DFT results

formula & symmetry & case & method & remark & result & measured \\
\hline
rhombohedral lanthanum orthoferrite & - & - & MACE-MPA-0 (machine-learned potential) & - & volume per atom 12.5 Å³ per atom & LaFeO3 (Pnma): volume 12.14 Å³/atom (275 K, diffraction) \\
SrMgAg5 & #119 & uniaxially strained by +1.5% along [001] & r2SCAN & - & average transverse strain -0.395 % & - \\
IGZO & #160 & uniaxially strained by -4.5% along [11-20] & PBEsol & - & strain energy 12.60 meV atom⁻¹; stress along the uniaxial loading direction (positive for tension) -7.802 GPa & - \\
MgBePH & #156 & - & PBEsol & - & volume per atom 11.8 Å³ per atom & - \\
TaPd & #129 & under biaxial strain of -3% in the (001) plane & PBEsol & - & lowest zone-centre optic mode frequency (negative when imaginary) 133.6 cm⁻¹ & - \\
silver aluminium sulfide & #166 & under biaxial strain of -1% in the (0001) plane & TASK & - & computed lowest direct bandgap 3.102 eV & unstrained AgAlS2 (I-42d): band gap 3.13 eV (single crystal, room-temperature gap) \\
Zn2SeCl2 & #12 & - & r2SCAN+rVV10 & - & volume per atom 20.2 Å³ per atom & - \\
Al2S2ClBr & #8 & - & rSCAN & doubtful: it includes the strain energy of another functional's geometry & heat of formation -1.43 eV/atom & - \\
SbAlSe3 & #160 & - & optB86b-vdW & - & bulk modulus 37 GPa & - \\
Li2MgZnAs2 & #115 & - & r2SCAN & - & ρ_calc 3.780 g/cm^3; mean NN distance 2.595 angstrom; a-axis lattice constant 4.109 angstrom; lattice parameter c 6.594 angstrom; average Li-site bond length (13 nearest neighbors) 3.150 angstrom & - \\
TaTiPd2 & P4mm & - & r2SCAN & - & average DOS within approximately ±0.2 eV of the Fermi level 0.435 states/eV per atom; average Fermi velocity 4.381 10⁵ m/s & - \\
wolframite-type zinc tungstate & - & uniaxially strained by +2% along [010] & PBEsol & - & volume per atom 11.0 Å³ per atom & unstrained ZnWO4 (P2/c): volume 11.03 Å³/atom (diffraction) \\
Co4Si & #87 & uniaxially strained by -1.5% along [001] & r2SCAN & - & average DOS within approximately ±0.2 eV of the Fermi level 0.737 states/eV per atom; near-EF spin polarization -53.79 %; largest on-site spin moment 1.666 Bohr magnetons; strain energy 1.204 meV atom⁻¹; stress along the uniaxial loading direction (positive for tension) -2.142 GPa & - \\
Nb5In & #123 & - & r2SCAN & - & computed energy band gap 0.00 eV & - \\
InGa2AlP4 & #8 & - & PBEsol & - & static εr 12.5 & - \\
TiAu4 & #87 & - & mBEEF & - & volume per atom 16.5 Å³ per atom & - \\